Calculated properties

compound, symmetry, case, method, cell volume per atom [Å3/atom], measured
Mn6O2PtRu, "P4/mmm, tetragonal", -, DFT (PBEsol), 12, -
In3GaTe4, I-42m, -, DFT (r2SCAN), 32, -
CrVP2, P-3m1, -, DFT (PBEsol), 12, -
Ag2Cl5Na3, "C2/m, monoclinic", +1.5% [001] uniaxial strain, DFT (PBE), 23, -
AuCuSb, "Pmm2, orthorhombic", (001)-plane biaxial strain: -0.5%, DFT (PBEsol), 18, -
Co4Pd, "Cmcm, orthorhombic", -1.5% [100] uniaxial strain, MEAM (force field), 12, -
Mn2CuCoGe2, P-6m2, +0.8% uniaxial strain along [1-100], DFT (PBE), 13, -
yttrium orthochromite (YCrO3), "Pnma, orthorhombic", non-spin-polarized, DFT (PBE), 11, -
TaGeSi, P3212, -, DFT (PBEsol), 15, -
SSb2Zn4, "P4/mmm, tetragonal", -, DFT (PBE), 23, -
21R-carborundum, -, +1.5% [0001] uniaxial strain, EDIP (force field), 10, unstrained SiC (P3m1): volume = 10.33 Å³/atom (diffraction)
AgIn, "P-6m2, hexagonal", (0001)-plane biaxial strain: +4.5%, DFT (PBE), 22, -